{"formula": "ordered Zn3Ga0.5Al1.5O6", "sg": "Cm", "case": "under uniaxial strain of -1% in the [001] direction", "xc": "PBE0", "calculated min. direct gap [eV]": 3.909}
{"formula": "hcp Ag", "sg": "P63/mmc", "case": "-1.2% biaxial strain in the (0001) plane", "xc": "PBEsol", "density of states within about 0.2 eV of the Fermi energy [states/eV per atom]": 0.291, "average Fermi velocity [10⁵ m/s]": 13.24}
{"formula": "Pd3Co3FeMn", "sg": "R-3m", "xc": "PBE", "density of states within about 0.2 eV of the Fermi energy [states/eV per atom]": 0.967, "spin polarization ratio near the Fermi energy [%]": -54.68, "largest atomic spin magnetic moment [μB]": 3.384}
{"formula": "ordered Hf0.5Zr0.25Ti0.25S2", "sg": "P-42m", "case": "pressurized to 10 GPa", "xc": "LDA", "remark": "doubtful", "orientationally averaged effective hole mass (harmonic average) [m₀]": 0.765}
{"formula": "Ag2Au2NaP4", "sg": "P-3m1", "case": "in the NaAu2Cu2P4 lattice", "xc": "LDA", "remark": "doubtful", "density of states within about 0.2 eV of the Fermi energy [states/eV per atom]": 0.411}
{"formula": "B2 TiPt", "xc": "WC", "density of states within about 0.2 eV of the Fermi energy [states/eV per atom]": 1.405, "average Fermi velocity [10⁵ m/s]": 3.951}
{"formula": "boron nitride", "sg": "P-6m2", "case": "(0001) plane strained biaxially by +1.5%", "xc": "GFN1-xTB (tight binding)", "mean atomic volume [A^3/atom]": 9.5, "observed": "unstrained BN (F-43m): volume 5.91 Å³/atom (diffraction)"}
{"formula": "Cu3PrC2", "sg": "P6/mmm", "xc": "PET-OMat-S (machine-learned potential)", "incompressibility [GPa]": 144}